- Pb4Al2TaNbO12 (No. 139), same cell size and shape as Ba4Al2TaNbO12: DFT-PBE elastic constant C44 91.22 GPa
- MoNbN2 (No. 187): SevenNet-l3i5 (machine-learned potential) elastic constant C44 93.93 GPa, Poisson's ratio (Hill) 0.380, longitudinal acoustic velocity (polycrystalline average) 7.130 km/s, polycrystalline shear wave velocity 3.142 km/s, Debye temperature (elastic) 481.2 K
- Ca3Cu2FeO6 (No. 123): PET-OMat-S (machine-learned potential) elastic constant C44 31.00 GPa, Poisson's ratio (Hill) 0.279, longitudinal acoustic velocity (polycrystalline average) 6.455 km/s, polycrystalline shear wave velocity 3.573 km/s, Debye temperature (elastic) 514.0 K
- ZnGeN2 (zinc germanium nitride) (No. 160): SevenNet-l3i5 (machine-learned potential) elastic constant C44 66.72 GPa
- PbMg2SSe2 (No. 164): PET-OMAD-S (machine-learned potential) elastic constant C44 42.33 GPa
- Ag (silver) (No. 225): DFT-PBE elastic constant C44 41.12 GPa [lab value: C44 46.1 GPa (fcc, 298 K)]
- HfZrFe2Si2 (No. 189): SevenNet-l3i5 (machine-learned potential) elastic constant C44 84.79 GPa
- Al2NP (R3m): DFT-PBEsol elastic constant C44 48.50 GPa, Poisson's ratio (Hill) 0.294, Vickers hardness predicted by an empirical model 8.129 GPa, longitudinal acoustic velocity (polycrystalline average) 8.198 km/s, polycrystalline shear wave velocity 4.427 km/s, Debye temperature (elastic) 597.1 K
- HfZr2CN2 (No. 164): PET-OMat-S (machine-learned potential) elastic constant C44 159.7 GPa, Poisson's ratio (Hill) 0.233, longitudinal acoustic velocity (polycrystalline average) 6.885 km/s, polycrystalline shear wave velocity 4.060 km/s, Debye temperature (elastic) 579.7 K
- infinite-layer CaFeO2 (No. 123): CHGNet 0.3.0 (machine-learned potential) elastic constant C44 15.82 GPa, Poisson's ratio (Hill) 0.309, longitudinal acoustic velocity (polycrystalline average) 5.646 km/s, polycrystalline shear wave velocity 2.966 km/s, Debye temperature (elastic) 421.3 K
- rock-salt zirconium nitride (No. 225): DFT-PBEsol elastic constant C44 121.5 GPa, Poisson's ratio (Hill) 0.253, longitudinal acoustic velocity (polycrystalline average) 8.082 km/s, polycrystalline shear wave velocity 4.649 km/s, Debye temperature (elastic) 675.1 K [lab value: C44 138 GPa (295 K, neutron scattering), Poisson's ratio 0.25, Debye temperature 515 K (B1, calorimetric, computed per mole of metal atoms only, low-temperature specific heat)]
- TlKMnF4 (No. 107): CHGNet 0.3.0+D3(BJ) (machine-learned potential) elastic constant C44 6.39 GPa, Poisson's ratio (Hill) 0.360, longitudinal acoustic velocity (polycrystalline average) 3.446 km/s, polycrystalline shear wave velocity 1.613 km/s, Debye temperature (elastic) 209.3 K
- CdI2-type magnesium bromide: PET-OMat-S+D3(BJ) (machine-learned potential) elastic constant C44 5.34 GPa, Poisson's ratio (Hill) 0.291
- FePt5 (No. 164): EAM (force field) elastic constant C44 58.17 GPa
- Cs2AuPCl6 (No. 123): PET-MAD-S 1.6 (machine-learned potential) elastic constant C44 11.01 GPa
- In3Ga2AlAs6 (No. 156): PET-OMat-S (machine-learned potential) elastic constant C44 25.33 GPa
- cesium-I: vdW-DF elastic constant C44 4.66 GPa, Poisson's ratio (Hill) 0.351 [lab value: C44 1.48 GPa (bcc, single crystal, 78 K), Poisson's ratio 0.3 (bcc)]
- CdMnS2 (No. 166): MACE-MPA-0 (machine-learned potential) elastic constant C44 25.17 GPa, highest Γ-point phonon frequency of the simulation cell 257.3 cm-1, Poisson's ratio (Hill) 0.339, longitudinal acoustic velocity (polycrystalline average) 4.667 km/s, polycrystalline shear wave velocity 2.302 km/s, Debye temperature (elastic) 286.3 K
- RuNiGa2 (No. 123): PET-OMat-S (machine-learned potential) elastic constant C44 68.93 GPa, Poisson's ratio (Hill) 0.323, longitudinal acoustic velocity (polycrystalline average) 5.194 km/s, polycrystalline shear wave velocity 2.656 km/s, Debye temperature (elastic) 374.8 K
- TaP (I41md): DFT-PBE elastic constant C44 116.5 GPa, Poisson's ratio (Hill) 0.254, longitudinal acoustic velocity (polycrystalline average) 5.742 km/s, polycrystalline shear wave velocity 3.298 km/s, Debye temperature (elastic) 434.2 K
- Al4PAs2Sb (I-42m): PET-OMAD-S (machine-learned potential) elastic constant C44 47.74 GPa, Poisson's ratio (Hill) 0.268, Vickers hardness predicted by an empirical model 5.443 GPa, longitudinal acoustic velocity (polycrystalline average) 5.615 km/s, polycrystalline shear wave velocity 3.160 km/s, Debye temperature (elastic) 364.9 K
- cassiterite (tin dioxide): DFT-PBE elastic constant C44 84.90 GPa, Poisson's ratio (Hill) 0.291, longitudinal acoustic velocity (polycrystalline average) 6.567 km/s, polycrystalline shear wave velocity 3.568 km/s, Debye temperature (elastic) 509.4 K [lab value: C44 103 GPa (single crystal, ultrasonic pulse superposition), Poisson's ratio 0.29 (single crystal, Voigt-Reuss-Hill average of ultrasonic elastic constants), longitudinal speed of sound 7.05 km/s, transverse speed of sound 3.81 km/s, Debye temperature 554.8 K (rutile, 298 K, from elastic constants, Hill average of measured single-crystal constants)]
- rock-salt LaSe (Fm-3m): DFT-PBE elastic constant C44 16.15 GPa, Poisson's ratio (Hill) 0.302, longitudinal acoustic velocity (polycrystalline average) 4.186 km/s, polycrystalline shear wave velocity 2.231 km/s, Debye temperature (elastic) 243.0 K [lab value: Debye temperature 231 K (calorimetric, low-temperature specific heat)]
- CoNiSn2 (No. 164): MACE-MPA-0 (machine-learned potential) elastic constant C44 72.92 GPa, Poisson's ratio (Hill) 0.340, longitudinal acoustic velocity (polycrystalline average) 4.435 km/s, polycrystalline shear wave velocity 2.183 km/s, Debye temperature (elastic) 281.7 K
- MgZn3Se2Te2 (No. 156): PET-OMat-S (machine-learned potential) elastic constant C44 15.44 GPa
- Co2PtNi2 (R-3m): PET-OMat-S (machine-learned potential) elastic constant C44 83.69 GPa
- InBP2 (No. 115): MACE-MPA-0 (machine-learned potential) elastic constant C44 20.14 GPa, Poisson's ratio (Hill) 0.371, Vickers hardness predicted by an empirical model 3.430 GPa, longitudinal acoustic velocity (polycrystalline average) 5.056 km/s, polycrystalline shear wave velocity 2.291 km/s, Debye temperature (elastic) 293.5 K
- 2H-indium arsenide: DFT-PBEsol (remark: doubtful) elastic constant C44 20.63 GPa, Poisson's ratio (Hill) 0.310, Vickers hardness predicted by an empirical model 3.638 GPa, longitudinal acoustic velocity (polycrystalline average) 3.961 km/s, polycrystalline shear wave velocity 2.079 km/s, Debye temperature (elastic) 227.2 K [lab value: InAs (F-43m): Poisson's ratio 0.3, longitudinal speed of sound 4.28 km/s, transverse speed of sound 2.35 km/s; InAs (sphalerite, F-43m): Knoop hardness 384 kgf/mm², Debye temperature 249 K]
- PdCo4Si10 (No. 139): MACE-MPA-0 (machine-learned potential) elastic constant C44 78.55 GPa
- HgZnSTe (P-4m2): Stillinger-Weber (force field) elastic constant C44 27.97 GPa, Poisson's ratio (Hill) 0.349, longitudinal acoustic velocity (polycrystalline average) 3.814 km/s, polycrystalline shear wave velocity 1.837 km/s, Debye temperature (elastic) 206.5 K
- SrMgSe2 (No. 166): PET-OMat-S+D3(BJ) (machine-learned potential) elastic constant C44 37.05 GPa, Poisson's ratio (Hill) 0.262, longitudinal acoustic velocity (polycrystalline average) 4.578 km/s, polycrystalline shear wave velocity 2.599 km/s, Debye temperature (elastic) 295.4 K
- wurtzite silicon carbide: PET-OMAD-S (machine-learned potential) elastic constant C44 157.2 GPa, Poisson's ratio (Hill) 0.160, Vickers hardness predicted by an empirical model 28.21 GPa, longitudinal acoustic velocity (polycrystalline average) 11.98 km/s, polycrystalline shear wave velocity 7.623 km/s, Debye temperature (elastic) 1145 K [lab value: SiC (3C, F-43m): Debye temperature 1200 K (quoted as acoustic-phonon Debye temperature, approximate); SiC (phase not stated): Poisson's ratio 0.19 (bulk value), Knoop hardness 2600 kgf/mm², or 25.5 GPa (298 K), transverse speed of sound 7.49 km/s; SiC (α, P63mc): longitudinal speed of sound 12200 m/s, or 12.2 km/s (ceramic)]